Calculated properties

DFT-LDA predicts that MgMnO₂ (P4/mmm) (remark: not the ground state) has a N(E) within ~0.4 eV of EF of 0.347 states/eV per atom, a degree of spin polarisation around EF of -8.33 %, a max. Γ phonon freq. (computed cell) of 511.6 cm-1 and a largest on-site spin moment of 3.594 μB.
HSE03+SOC gives NbRuIrCo (Pmmm) a N(E) within ~0.2 eV of EF of 0.519 states/eV per atom and a mean Fermi velocity ⟨vF⟩ of 5.353 10⁵ m/s.
HSE12 predicts that Nb6IrAl (Pm-3) has a calculated bandgap of 0.00 eV.
DFT-LDA gives YScIn₂N₄ (R3m) (remark: doubtful: it includes the strain energy of another functional's geometry) a formation energy per atom of -1.30 eV per atom.
HSE06 hybrid DFT predicts that RbBiSTe (R3m) has a formation energy per atom of -0.73 eV per atom.
PET-OMat-S (machine-learned potential) predicts that La₅YAu₄Ga₂ (I4mm) has a formation energy per atom of -0.73 eV per atom.
DFT (PBEsol) predicts that ordered In₀.₅Ga₀.₁₂₅Al₀.₃₇₅Sb (P4̄m2) has a second-order elastic constant C33 of 69.37 GPa, a second-order elastic constant C44 of 31.51 GPa, a ν_VRH of 0.281, a Vickers hardness HV from an empirical formula of 3.718 GPa, a longitudinal sound velocity vl (polycrystalline) of 3.944 km s⁻¹ and a polycrystalline transverse sound velocity of 2.178 km s⁻¹.
DFT (PBEsol) gives TlNbO₄ (P2/c) a volume per atom of 12.8 Å3/atom.
HSE06 hybrid DFT predicts that Ca₅As₅P₃ (Cm) (remark: doubtful: it includes the strain energy of another functional's geometry) has an alloy formation enthalpy from the C2/m parent compounds Ca₅P₈ and Ca₅As₈ of -14.68 meV atom⁻¹.
DFT-LDA predicts that PdSiSO₂ (Pmma) (4 GPa) has a N(E) within ~0.2 eV of EF of 0.097 states/eV per atom.
LDA (VWN) gives SrAg5 (P6/mmm) (on the lattice of SrMg5) a N(E) within ~0.2 eV of EF of 0.408 states/eV per atom.
WC gives TiNbWAl (Cmm2) a N(E) within ~0.4 eV of EF of 0.592 states/eV per atom.
rVV10 predicts that GeV₂S₄Se₂ (P3̄m1) has an incompressibility of 39 GPa.
r²SCAN+rVV10 gives Ge2As2Te5 (P-3m1) (-1.5% uniaxial strain along [11-20]) a calculated minimum direct band gap of 0.369 eV.
optB88-vdW predicts that Au₄H₄SeS₃ (Cm) (-1.6% isotropic strain within the (100) plane) has a calculated minimum direct band gap of 1.640 eV.
DFT (PBEsol) gives Ba₂TlIO₆ (R3̄) (remark: doubtful: two programs disagree under PBEsol) a hole conductivity effective mass (directional harmonic mean) of 1.192 m0.
PET-MAD-S 1.6 (machine-learned potential) gives Ag₂HgGeSe₂Te₂ (Fmm2) (uniaxially strained by +3% along [100]) (remark: without LO-TO splitting) a top zone-centre optical mode of 234 cm-1.
SCAN+rVV10 predicts that GaNbO₄ (F4̄3m) has a formation energy per atom of -2.47 eV per atom.
DFT (PBEsol) predicts that Al₇PAs₆ (R3m) has a volume per atom of 22.5 Å3/atom.
CHGNet 0.3.0 (machine-learned potential) gives CaAlGa₃O₇ (P1) (uniaxially strained by -1% along [010]) a volume per atom of 13.7 Å3/atom.
r²SCAN+rVV10 gives Zr₃NiO (Cmcm) (+1.5% isotropic strain within the (010) plane) a N(E) within ~0.2 eV of EF of 0.655 states/eV per atom, an elastic strain energy of 6.662 meV atom⁻¹ and a mean biaxial stress (tension positive) of 4.341 GPa.
rSCAN gives ScSe (F4̄3m) a volume per atom of 27.2 Å3/atom. Measurements on ScSe (Fm-3m) find a volume of 20.09 Å³/atom (diffraction).
rVV10 gives S (Cmme) (remark: doubtful: it relaxed to a cell whose proportions differ from the given one's by over 8%) a lowest zone-centre optic mode frequency (negative when imaginary) of 75.16 cm-1.
HSE06 hybrid DFT predicts that chalcopyrite CuGaS₂ has a calculated bandgap of 2.15 eV. Experimentally, CuGaS2 (I-42d) has a band gap of 2.38 eV (chalcopyrite, 298 K).